compound  space group  case  method  cell volume per atom [A^3/atom]  experiment
tetragonal ordered ZrTaSi0.75Ge0.25  I4mm, No. 107  -  PBEsol  18  -
ullmannite-type BiIrTe  -  -  r2SCAN  24  -
cubic GaSe (gallium selenide)  Fm-3m, No. 225  -  r2SCAN  20  GaSe (P63/mmc): volume 24.13 Å³/atom (diffraction)
Cd5S4Se  R3m  at 8 GPa  PBEsol  23  -